Computed values

With G0W0 with spin-orbit coupling, we obtain for monoclinic MgZn2Te3 (Cc) a calculated band gap of 2.75 eV.

With DFT-r2SCAN, we obtain for Ba4TiN4 (P-1) a calculated band gap of 1.12 eV.

Calculations on triclinic Ca12PtV7O32 (P1) with DFT-r2SCAN yield a calculated band gap of 0.90 eV.

With DFT-HSE06, we obtain for orthorhombic Na2TeO4 (Pbcn) a calculated band gap of 3.89 eV.

With DFT-r2SCAN, we obtain for orthorhombic Cd2SiO4 (Pnma) a calculated band gap of 2.27 eV.

With DFT-r2SCAN, we obtain for orthorhombic Ca3Ir2Ga2 (Pbcm) a calculated band gap of 0.00 eV.

Calculations on Ga4SnSb2Te (I-42m) with G0W0 with spin-orbit coupling yield a calculated band gap of 0.41 eV.

With HSEsol, we obtain for triclinic Mg8Hg3CdSe12 (P1) a calculated band gap of 2.27 eV.

Calculations on rhombohedral Pt9Ag17As (R3m) with DFT-r2SCAN yield a calculated band gap of 0.00 eV.

Calculations on rhombohedral Ca4ZnO5 (R-3m) with DFT-HSE06 yield a calculated band gap of 4.98 eV.

With DFT-HSE06, we obtain for AgIn3As2Te2 (P-4m2) a calculated band gap of 0.42 eV.

With DFT-HSE06, we obtain for SiS (Cmc21) a calculated band gap of 0.78 eV.

Calculations on tetragonal Rb2ZnSnTe4 (I-42m) with DD-RSH-CAM with spin-orbit coupling yield a calculated band gap of 1.79 eV.

With r²SCANh, we obtain for tetragonal BaRh2B2 (I4/mmm) a calculated band gap of 0.00 eV.

Calculations on tetragonal AgCd2InSe4 (I-42m) with DD-RSH-CAM with spin-orbit coupling yield a calculated band gap of 1.54 eV.

With DFT-HSE06, we obtain for tetragonal ordered CdTe0.2S0.8 (I-4m2) a calculated band gap of 1.33 eV. As measured, CdTe0.2S0.8 (alloy, wurtzite, P63mc) has an optical gap of 2.0 eV (film, direct allowed transition, optical transmission).

Calculations on orthorhombic KGe2N3 (Cmc2_1) with DFT-HSE06 yield a calculated band gap of 3.25 eV.

Calculations on ThSiO4 (P21/c) with DFT-HSE06 yield a calculated band gap of 6.92 eV.

With r²SCANh, we obtain for monoclinic Lu16O15Se8S (Cm) a calculated band gap of 3.18 eV.

Calculations on tetragonal CdCl2 (I-42d) with DFT-HSE06 yield a calculated band gap of 4.47 eV. As measured, CdCl2 (phase not stated) has a band gap of 6.7 eV (35 K, approximate, onset of interband transition above exciton peak, reflectance).

With DFT-r2SCAN, we obtain for monoclinic Cu2CdSiSeS3 (Cm) a calculated band gap of 1.25 eV.

Calculations on Ag2InAlTe4 (I-4) with r²SCAN+rVV10 yield a calculated band gap of 1.09 eV.

Calculations on rhombohedral SbSiTe3 (R-3) with DD-RSH-CAM with spin-orbit coupling yield a calculated band gap of 0.69 eV. Experiment gives it a band gap of 0.6 eV (powder, optical absorption edge).

With DD-RSH-CAM with spin-orbit coupling, we obtain for tetragonal Be2PbGeP4 (I-4) a calculated band gap of 0.71 eV.